Calculated properties

| Crystal | Space group | Functional | Result | lab value |
|---|---|---|---|---|
| orthorhombic HgGdCsSe$_3$ | Cmcm | GGA-PBEsol | lattice constant a 4.251 Å; lattice constant b 15.845 Å; lattice constant c 10.986 Å | a = 4.276, b = 15.877, c = 11.114 Å (153 K, diffraction, on the paper's own axes) |
| fluorite-type SrCl$_2$ | - | r2SCAN-L | lattice constant a 6.962 Å | a = 6.974 Å (fluorite) |
| CaBi2 | Cmcm | PBE0 | lattice constant a 4.768 Å; lattice constant b 17.180 Å; lattice constant c 4.536 Å | a = 4.697, b = 17.069, c = 4.613 Å (diffraction, on the paper's own axes) |
| orthorhombic Rh$_2$S$_3$ | Pbcn | B3LYP | lattice constant a 8.626 Å; lattice constant b 6.079 Å; lattice constant c 6.253 Å | a = 8.462, b = 5.985, c = 6.138 Å (diffraction, on the paper's own axes) |